Ir1 Ni3 Ru4 [Fmm2, #42], -1% biaxial strain in the (010) plane; GGA-PBE; mean density of states in a window of roughly ±0.2 eV centred on E<sub>F</sub>: 1.309 states/eV per atom
Ni4GeSn [P-6m2], at 7.5 GPa; AM05; mean density of states in a window of roughly ±0.2 eV centred on E<sub>F</sub>: 0.599 states/eV per atom
Mo1 O6 W1 [P4/mmm, #123]; DFT-LDA (remark: doubtful); mean density of states in a window of roughly ±0.2 eV centred on E<sub>F</sub>: 0.087 states/eV per atom
Ca2 Nb1 O6 Pb1 [P4/mmm, #123]; vdW-DF-C09; mean density of states in a window of roughly ±0.2 eV centred on E<sub>F</sub>: 0.088 states/eV per atom
Ge1 S2 Zn1 [P4mm, #99], on the lattice of ZnSnS2; DFT-LDA (remark: doubtful); mean density of states in a window of roughly ±0.2 eV centred on E<sub>F</sub>: 0.195 states/eV per atom
Bi1 Te4 V1 [P-6m2, #187]; r²SCAN; mean density of states in a window of roughly ±0.2 eV centred on E<sub>F</sub>: 0.464 states/eV per atom; spin polarization P close to the Fermi level: 21.35 %; highest spin moment of any atom: 1.346 μ_B
Eu1 Pb1 S2 [R-3m, #166], on the lattice of YbPbS2; GGA-PBEsol (remark: doubtful); mean density of states in a window of roughly ±0.2 eV centred on E<sub>F</sub>: 0.195 states/eV per atom; spin polarization P close to the Fermi level: 97.25 %
Mo1 P4 Ta2 W1 [Pmm2, #25]; DFT-LDA; mean density of states in a window of roughly ±0.2 eV centred on E<sub>F</sub>: 0.445 states/eV per atom
La2Ag4TlCd [P4/mmm]; GGA-PBEsol; mean density of states in a window of roughly ±0.2 eV centred on E<sub>F</sub>: 0.679 states/eV per atom
Rh4 Y1 Zr1 [F-43m, #216], at 15 GPa; r2SCAN+rVV10; mean density of states in a window of roughly ±0.2 eV centred on E<sub>F</sub>: 0.605 states/eV per atom
LuTl3 [Pm-3m]; rSCAN (remark: doubtful); mean density of states in a window of roughly ±0.2 eV centred on E<sub>F</sub>: 0.433 states/eV per atom
Ge1 Nb1 Si3 W1 [Cm, #8], at 8 GPa; LAK; mean density of states in a window of roughly ±0.2 eV centred on E<sub>F</sub>: 0.232 states/eV per atom
Ag3AuCu2Sn2 [Amm2], -2.25% biaxial strain in the (001) plane, other dimensions held; rSCAN; mean density of states in a window of roughly ±0.2 eV centred on E<sub>F</sub>: 0.246 states/eV per atom; mean in-plane stress σ<sub>∥</sub> (positive = tensile): -5.428 GPa
Co1 Ni3 [Cmmm, #65], +2% biaxial strain in the (001) plane; r²SCAN; mean density of states in a window of roughly ±0.2 eV centred on E<sub>F</sub>: 0.985 states/eV per atom; avg. Fermi velocity v<sub>F</sub>: 3.101 10⁵ m/s; spin polarization P close to the Fermi level: -73.42 %; highest spin moment of any atom: 1.936 μ_B [observed: unstrained Co1 Ni3 (alloy, Fm-3m): ordered moment = 1.9 μB (for Co, neutron diffuse scattering)]
TiCu [Amm2], -1% uniaxial strain along [100]; r²SCAN; mean density of states in a window of roughly ±0.2 eV centred on E<sub>F</sub>: 0.951 states/eV per atom; E<sub>strain</sub>: 0.619 meV per atom; uniaxial stress (tension positive): -1.188 GPa
Mo; PW91; mean density of states in a window of roughly ±0.2 eV centred on E<sub>F</sub>: 0.641 states/eV per atom; avg. Fermi velocity v<sub>F</sub>: 7.708 10⁵ m/s
awaruite (Ni<sub>3</sub>Fe); r²SCAN; mean density of states in a window of roughly ±0.2 eV centred on E<sub>F</sub>: 0.600 states/eV per atom; avg. Fermi velocity v<sub>F</sub>: 3.814 10⁵ m/s; spin polarization P close to the Fermi level: -58.01 %; highest spin moment of any atom: 3.191 μ_B [observed: ordered moment = 3.1 μB (single crystal, for Fe, 300 K, atomically ordered, neutron scattering)]
Al1 Bi2 In1 [P3m1, #156]; GGA-PBEsol (remark: doubtful); mean density of states in a window of roughly ±0.2 eV centred on E<sub>F</sub>: 0.035 states/eV per atom
PtNiAlAs [Pmn21]; r²SCAN; mean density of states in a window of roughly ±0.2 eV centred on E<sub>F</sub>: 0.296 states/eV per atom
Mo1 N2 W1 [P6<sub>3</sub>/mmc, #194]; optB88-vdW; mean density of states in a window of roughly ±0.2 eV centred on E<sub>F</sub>: 0.359 states/eV per atom
O2 Sr1 [Fm-3m, #225], at 4 GPa; DFT-LDA (remark: doubtful: a missing or small moment may come from starting with too little spin, or none); mean density of states in a window of roughly ±0.2 eV centred on E<sub>F</sub>: 2.356 states/eV per atom; avg. Fermi velocity v<sub>F</sub>: 1.656 10⁵ m/s; relative enthalpy ΔH vs. the I4/mmm polymorph: 894.4 meV per atom
Ag1 Al3 Ni2 [P2/m, #10]; LAK; mean density of states in a window of roughly ±0.2 eV centred on E<sub>F</sub>: 0.303 states/eV per atom
Al1 Zn1 [Fd-3m, #227], on the lattice of LiAl; GGA-PBEsol; mean density of states in a window of roughly ±0.2 eV centred on E<sub>F</sub>: 0.350 states/eV per atom; avg. Fermi velocity v<sub>F</sub>: 13.35 10⁵ m/s
N1 Te1 Zr2 [P4/mmm, #123]; MS2; mean density of states in a window of roughly ±0.2 eV centred on E<sub>F</sub>: 0.749 states/eV per atom; avg. Fermi velocity v<sub>F</sub>: 5.795 10⁵ m/s
rutile VO2 [P42/mnm], -0.5% biaxial strain in the (001) plane; GGA-PBEsol (remark: doubtful); mean density of states in a window of roughly ±0.2 eV centred on E<sub>F</sub>: 0.833 states/eV per atom; E<sub>strain</sub>: 0.812 meV per atom; mean in-plane stress σ<sub>∥</sub> (positive = tensile): -2.207 GPa
CsCl-type GdCd [Pm-3m, #221]; GGA-PBEsol; mean density of states in a window of roughly ±0.2 eV centred on E<sub>F</sub>: 1.101 states/eV per atom; avg. Fermi velocity v<sub>F</sub>: 2.980 10⁵ m/s; spin polarization P close to the Fermi level: 9.16 %; highest spin moment of any atom: 6.955 μ_B
Co1 Ge4 Ni1 Pd2 [Pm, #6], -1.5% biaxial strain in the (001) plane, other dimensions held; GGA-PBEsol; mean density of states in a window of roughly ±0.2 eV centred on E<sub>F</sub>: 0.298 states/eV per atom; E<sub>strain</sub>: 7.548 meV per atom; mean in-plane stress σ<sub>∥</sub> (positive = tensile): -5.830 GPa
Si4 Ti1 W2 Zr1 [Pmm2, #25], on the lattice of TiW2NbSi4; DFT-LDA; mean density of states in a window of roughly ±0.2 eV centred on E<sub>F</sub>: 0.465 states/eV per atom
Ag1 In1 Ni1 [P3m1, #156], +2% uniaxial strain along [1-100]; rSCAN; mean density of states in a window of roughly ±0.2 eV centred on E<sub>F</sub>: 0.445 states/eV per atom
Ga3PAsBi [Imm2], on the lattice of In3PAsBi; GGA-PBE (remark: doubtful); mean density of states in a window of roughly ±0.2 eV centred on E<sub>F</sub>: 0.105 states/eV per atom
bcc Ti; GGA-PBEsol; mean density of states in a window of roughly ±0.2 eV centred on E<sub>F</sub>: 2.143 states/eV per atom; avg. Fermi velocity v<sub>F</sub>: 3.125 10⁵ m/s
Ag [Im-3m, #229]; DFT-LDA (remark: doubtful); mean density of states in a window of roughly ±0.2 eV centred on E<sub>F</sub>: 0.270 states/eV per atom